Simulation summary

| Formula | Space group | System | experiment | Theory | Remark | Result |
|---|---|---|---|---|---|---|
| Co2NiSi6 | I4/mmm | - | - | DFT-PBEsol | - | electronic density of states near the Fermi level (within about 0.2 eV) 0.242 states/eV per atom |
| NiAl | R-3m | -0.8% uniaxial strain along [1-100] | - | DFT-PBEsol | - | electronic density of states near the Fermi level (within about 0.2 eV) 0.394 states/eV per atom; Fermi-surface average of vF 6.399 10⁵ m/s; strain energy per atom 0.340 meV/atom; longitudinal stress in uniaxial tension (+) or compression (−) -1.109 GPa |
| orthorhombic IrCoPAs | Pmm2 | - | - | TPSS | - | electronic density of states near the Fermi level (within about 0.2 eV) 0.591 states/eV per atom |
| trigonal HfTi2CN2 | P3m1 | biaxially strained by +2.4% in the (0001) plane, cell otherwise fixed | - | DFT-PBEsol | - | electronic density of states near the Fermi level (within about 0.2 eV) 0.360 states/eV per atom; strain energy per atom 23.36 meV/atom; average in-plane stress (tensile positive) 14.38 GPa |
| trigonal Sn2InPd | P-3m1 | (10-10) in-plane biaxial strain of +2.4% | - | AM05 | - | electronic density of states near the Fermi level (within about 0.2 eV) 0.400 states/eV per atom; Fermi-surface average of vF 7.709 10⁵ m/s |
| orthorhombic SnCu3 | Pmmn | - | - | PBE+SOC | - | electronic density of states near the Fermi level (within about 0.2 eV) 0.284 states/eV per atom |
| VO2 | P42/mnm | on the lattice of SnO2 | - | DFT-PBEsol | - | electronic density of states near the Fermi level (within about 0.2 eV) 1.049 states/eV per atom; spin polarization near the Fermi level 100 %; largest single-site spin moment (m_max) 1.031 μ_B |
| hexagonal TiMg7 | P-6m2 | biaxially strained by +1.5% in the (0001) plane, cell otherwise fixed | - | DFT-PBE | - | electronic density of states near the Fermi level (within about 0.2 eV) 0.652 states/eV per atom; spin polarization near the Fermi level 9.20 %; largest single-site spin moment (m_max) 1.036 μ_B; strain energy per atom 2.993 meV/atom; average in-plane stress (tensile positive) 1.467 GPa |
| tetragonal Co2CaP2 | I4/mmm | - | ordered moment 0.32 μB (collapsed tetragonal, powder, for Co, neutron diffraction) | PBE+D2 | - | electronic density of states near the Fermi level (within about 0.2 eV) 0.566 states/eV per atom; spin polarization near the Fermi level 29.54 %; largest single-site spin moment (m_max) 0.543 μ_B |
| hexagonal Rh2Th | P63/mmc | under 4.5 GPa | - | r2SCAN+SOC | - | electronic density of states near the Fermi level (within about 0.2 eV) 0.240 states/eV per atom |
| hexagonal ordered W0.5Mo0.5N | P63/mmc | - | - | DFT-PBE | - | electronic density of states near the Fermi level (within about 0.2 eV) 0.360 states/eV per atom; polycrystalline shear modulus in the Voigt-Reuss-Hill approximation 204.0 GPa; Hill-averaged Young's modulus 516.3 GPa; second-order elastic constant C11 608.6 GPa; second-order elastic constant C12 236.8 GPa; second-order elastic constant C13 216.7 GPa |
| MnTe | P63/mmc | -2% uniaxial strain along [11-20] | - | DFT-PBEsol | not the ground state; doubtful | electronic density of states near the Fermi level (within about 0.2 eV) 1.016 states/eV per atom; Fermi-surface average of vF 3.323 10⁵ m/s; spin polarization near the Fermi level -34.88 % |
| orthorhombic Pd2Co3Ge2Si3 | Cmmm | under 4 GPa | - | DFT-PBEsol | - | electronic density of states near the Fermi level (within about 0.2 eV) 0.522 states/eV per atom |
| tetragonal Ti4H5 | P-42m | (001) in-plane biaxial strain of -1.5% | - | SCAN | - | electronic density of states near the Fermi level (within about 0.2 eV) 0.541 states/eV per atom |
| alpha-WP2 | - | +2.4% uniaxial strain parallel to [001] | - | DFT-PBEsol | - | electronic density of states near the Fermi level (within about 0.2 eV) 0.258 states/eV per atom |
| cubic LuTe | F-43m | - | - | DFT-PBEsol | - | electronic density of states near the Fermi level (within about 0.2 eV) 0.615 states/eV per atom; Fermi-surface average of vF 5.090 10⁵ m/s; ΔE relative to the B1 phase 464.4 meV/atom |